{"compound": "rhombohedral AgTlO2", "space_group": "R-3m", "method": "PBEsol", "V/N [Å³/atom]": 16}
{"compound": "monoclinic C7H8Se", "space_group": "P21", "system": "pressurized to 0.5 GPa", "method": "r2SCAN+D3(BJ)", "calculated band gap [eV]": 3.3}
{"compound": "monoclinic HfTi3Se8", "space_group": "C2/m", "method": "MACE-MPA-0 (machine-learned potential)", "V/N [Å³/atom]": 23}
{"compound": "CsGa5S8", "space_group": "C2/m", "method": "MACE-MPA-0 (machine-learned potential)", "remark": "doubtful: it relaxed to a cell whose proportions differ from the given one's by over 8%; without LO-TO splitting", "highest optical phonon frequency at Γ [cm⁻¹]": 358}
{"compound": "rhombohedral Sn2Se3", "space_group": "R-3", "method": "MS-B86bl", "remark": "doubtful: it includes the strain energy of another functional's geometry", "heat of formation [eV atom⁻¹]": -0.3}
{"compound": "rhombohedral Au2SnSb2", "space_group": "R-3m", "system": "under biaxial strain of -1.5% in the (0001) plane", "method": "HSE06", "N(E) within ~0.2 eV of E_F [states/eV per atom]": 0.414, "mean in-plane normal stress in the tension-positive convention [GPa]": -0.909}
{"compound": "rhombohedral Na2InBiBr6", "space_group": "R3", "method": "HSE06", "calculated minimum direct band gap [eV]": 3.107, "hole eff. mass (directional harmonic avg.) [m0]": 0.709}
{"compound": "triclinic C6H8O4", "space_group": "P1", "system": "pressurized to 4 GPa", "method": "rVV10", "remark": "doubtful", "hole eff. mass (directional harmonic avg.) [m0]": 4.174}
{"compound": "cubic SO2", "space_group": "Fm-3m", "method": "SevenNet-0 (machine-learned potential)", "remark": "doubtful: it includes the strain energy of another functional's geometry", "energy relative to the Aea2 phase [meV atom⁻¹]": 1776}
{"compound": "trigonal ZnO", "space_group": "P3m1", "system": "ε_[11-20] = -2.4%, uniaxial", "method": "r2SCAN", "calculated band gap [eV]": 1.1, "experimental value": "unstrained ZnO (P63mc): band gap 3.2 eV (300 K)"}
{"compound": "triclinic C20H14N4", "space_group": "P-1", "system": "pressurized to 1.5 GPa", "method": "r2SCAN+D3(BJ)", "V/N [Å³/atom]": 9, "experimental value": "C20H14N4 (P-1) at ambient pressure: volume 10.10 Å³/atom (150 K, diffraction)"}
{"compound": "AuSn2Sb3", "space_group": "Cc", "method": "OFR2", "remark": "doubtful: it includes the strain energy of another functional's geometry", "heat of formation [eV atom⁻¹]": 0.0}